* WMoS2Se2 (space group P-6m2): PBE+D3(BJ) calculated smallest direct gap 1.180 eV; vs measured: WMoS2Se2 (alloy, P63/mmc): optical gap = 1.74 eV (nanostructure, UV-Vis absorbance)
* ZnSO4 (space group F-43m): GGA-PBE energy of formation -1.37 eV/atom; vs measured: ZnSO4 (orthorhombic, Pnma): formation enthalpy = -980 kJ/mol
* MgCuZn (space group Imma), +0.8% biaxial strain in the (001) plane: PET-MAD-S 1.6 (machine-learned potential) volume 14.9 Å³/atom
* TaMoGe2Si2 (space group Amm2): GGA-PBEsol (remark: doubtful: it includes the strain energy of another functional's geometry) energy of formation -0.36 eV/atom
* HfS2, two-dimensional (2D) nanosheet: r²SCAN electron affinity 5.03 eV
* ZnTe (space group F-43m), +2% biaxial strain in the (001) plane, other dimensions held: bond-order (force field) energy relative to the unstrained cell 7.895 meV/atom, mean in-plane stress, positive in tension 2.150 GPa
* Fe2Rh3In (space group P-3m1), +1% biaxial strain in the (11-20) plane: PET-OMat-S (machine-learned potential) energy relative to the unstrained cell 2.394 meV/atom, mean in-plane stress, positive in tension 2.539 GPa
* Li2IrGa (space group F-43m): GGA-PBE density of states within about 0.2 eV of the Fermi level 0.299 states/eV per atom, mean Fermi velocity 8.050 10⁵ m/s
* In2Ga2SSe3, two-dimensional (2D) nanosheet, +4.8% biaxial strain in its plane: r²SCAN (remark: doubtful) electron affinity 4.92 eV
* ScAlO3 (space group R3c), +1% uniaxial strain along [1-100]: GGA-PBEsol hole mass (harmonic mean over directions) 1.072 m_e, energy relative to the unstrained cell 0.848 meV/atom, uniaxial stress, positive in tension 2.789 GPa
* ordered Ge0.5Sn0.5O2 (space group P-4m2): HSE06@PBE calculated smallest direct gap 2.149 eV
* ordered Sc0.5Ga0.5N (space group P3m1): GGA-PBE bulk modulus 146 GPa
* SbBiSe2Te (space group R3m): PET-OMAD-S+D3(BJ) (machine-learned potential) bulk modulus 54 GPa; vs measured: SbBiSe2Te (alloy, R-3m): bulk modulus = 46.5 GPa (high-pressure X-ray diffraction)
* Ba2OI2 (space group Ibam): PBE0@PBE calculated smallest direct gap 4.955 eV
* Y2CrCoO6 (space group P-6m2): MACE-MPA-0 (machine-learned potential) bulk modulus 152 GPa
* Hf2ZrS2Se4 (space group Cm), at 4 GPa: PBE+D3(BJ) volume 21.5 Å³/atom
* LiAgCr2O4 (space group P63/mmc): r²SCAN largest spin moment on one atom 2.920 μB
* Ag (space group I4/mmm): GGA-PBEsol density 10.67 g/cm³, mean distance to the nearest neighbour 2.803 Å, lattice constant a 3.359 Å, lattice constant c 2.976 Å, shortest distance from Ag to another atom 2.803 Å; vs measured: Ag (Fm-3m): density = 10.5 g/cm³ (pure)
* cubic perovskite LaAlO3: PET-OMat-S (machine-learned potential) volume 11.1 Å³/atom; vs measured: volume = 11.08 Å³/atom (diffraction)
* La3Si2N3O4 (space group Immm): RPBE energy of formation -2.08 eV/atom
* AlGa2P3 (space group I-4m2), +3% biaxial strain in the (001) plane, other dimensions held: GGA-PBEsol mean electron mass 0.34 m_e
* Hf3BC2 (space group I4/mmm), at 4 GPa: GGA-PBEsol density of states within about 0.2 eV of the Fermi level 0.264 states/eV per atom
* In4AsN3 (space group P-43m): GFN1-xTB (tight binding) volume 19.4 Å³/atom
* SnSi3C2Ge2 (space group Cmm2): DFT-LDA density of states within about 0.2 eV of the Fermi level 0.211 states/eV per atom